At the PBEsol level, Hf4 N3 (No. 139) shows an average volume per atom of 12.9 Å³/atom.
According to PBE, Ge1 Si1 W1 (No. 107) (+0.75% (001) biaxial strain) has an average volume per atom of 14.7 Å³/atom.
Experimentally, Cl5 Cs3 Zn1 (I4/mcm) has a volume of 34.39 Å³/atom (292 K, diffraction). At the SevenNet-l3i5 (machine-learned potential) level, Cl5 Cs3 Zn1 (No. 140) shows an average volume per atom of 36.5 Å³/atom.
According to PBE, Lu1 Ni2 Si2 (No. 139) has an average volume per atom of 14.6 Å³/atom.
As measured, unstrained Ni6MnO8 (Fm-3m) has a volume of 9.60 Å³/atom (diffraction). At the PET-OMat-S (machine-learned potential) level, Ni6MnO8 (R-3m) (+0.5% biaxial strain in the (0001) plane) shows an average volume per atom of 10.0 Å³/atom.
According to SevenNet-l3i5 (machine-learned potential), Si4 Ta1 W1 (No. 12) (uniaxial [100] strain of -3%) has an average volume per atom of 14.1 Å³/atom.
Experimentally, unstrained Ag1 Bi1 O3 (R-3) has a volume of 14.81 Å³/atom (diffraction). According to PBEsol, Ag1 Bi1 O3 (No. 148) (-1.6% (0001) biaxial strain) has an average volume per atom of 14.3 Å³/atom.
At the GFN1-xTB (tight binding) level, Co1 Ni3 Si4 (No. 6) (+1.5% (010) biaxial strain) shows an average volume per atom of 13.4 Å³/atom.